{"formula": "BaLuTe2Br", "sg": "P4/mmm, #123", "xc": "WC", "bulk modulus B0 [GPa]": 42}
{"formula": "MoSi2", "sg": "Cmcm", "case": "on the lattice of TiSi2", "xc": "PBEsol", "density of electronic states g(E) within roughly 0.2 eV on either side of the Fermi level [states/eV per atom]": 0.652}
{"formula": "Ni6In2SnSb", "sg": "Pmm2, #25", "xc": "PET-OMat-S (machine-learned potential)", "ΔEf [eV atom⁻¹]": -0.13}
{"formula": "Mg2Hg4SSe5", "sg": "P3m1, #156", "case": "(0001)-plane biaxial strain: -1%", "xc": "ωB97X", "calculated min. direct gap [eV]": 4.487}
{"formula": "SrLaCuS3", "sg": "Cmcm", "case": "+0.8% uniaxial strain along [010]", "xc": "GAM", "calculated min. direct gap [eV]": 1.874, "experiment": "unstrained SrLaCuS3 (alloy, Pnma): band gap 1.86 eV (diffuse reflectance)"}
{"formula": "In7Zn5", "sg": "Pmm2", "xc": "PET-MAD-S 1.6 (machine-learned potential)", "cell volume per atom [Å^3/atom]": 21.4}
{"formula": "AgHg2InS4", "sg": "Cm", "xc": "r2SCAN", "remark": "doubtful: the gap is so narrow that the bands may be crossed or inverted", "calculated band-gap energy [eV]": 0.05}
{"formula": "Pt2PdMn3", "sg": "P3m1, #156", "case": "antiferromagnetic order between adjacent (11-20) planes", "xc": "PBEsol", "cell volume per atom [Å^3/atom]": 13.8}
{"formula": "ordered Ge0.5Si2Sn0.5C2", "sg": "I-4, #82", "xc": "PBEsol", "calculated min. direct gap [eV]": 1.077}
{"formula": "Ag2Cr3TaS8", "sg": "R-3m", "case": "spins 120° order", "xc": "sX-LDA", "highest spin moment of any atom [μ_B]": 3.372}
{"formula": "Rb2TaSBr5", "sg": "I4mm", "xc": "r2SCAN", "remark": "doubtful", "electron effective mass m* [m₀]": 1.34}
{"formula": "arsenious oxide (As2O3)", "sg": "R3m, #160", "xc": "HSE06+D3", "unit-cell edge length a [Å]": 5.298, "mass per unit volume [g/cc]": 3.558, "average nearest-neighbor distance [Å]": 1.795, "minimum first-shell coordination distance d_min of As [Å]": 1.795, "largest As–ligand distance in the first coordination shell [Å]": 1.795, "experiment": "As2O3 (amorphous): density 3738 kg/m³ (298 K)"}
{"formula": "AgC5N6H3", "sg": "P21/c", "case": "+2.4% uniaxial strain along [001], other dimensions held", "xc": "HSE06", "calculated min. direct gap [eV]": 3.220}
{"formula": "Hf5S6Te4", "sg": "P3m1", "xc": "LDA", "density of electronic states g(E) within roughly 0.4 eV on either side of the Fermi level [states/eV per atom]": 0.268}
{"formula": "Nb5S2", "sg": "I4/mmm, #139", "xc": "PET-OMAD-S (machine-learned potential)", "remark": "doubtful: it includes the strain energy of another functional's geometry", "ΔEf [eV atom⁻¹]": -0.64}
{"formula": "Ba2BiTaO6", "sg": "C2/m, #12", "case": "-4.5% [010] uniaxial strain", "xc": "PET-OMat-S+D3(BJ) (machine-learned potential)", "E(ε) − E(0) [meV atom⁻¹]": 15.67, "uniaxial stress σ (positive in tension) [GPa]": -7.160}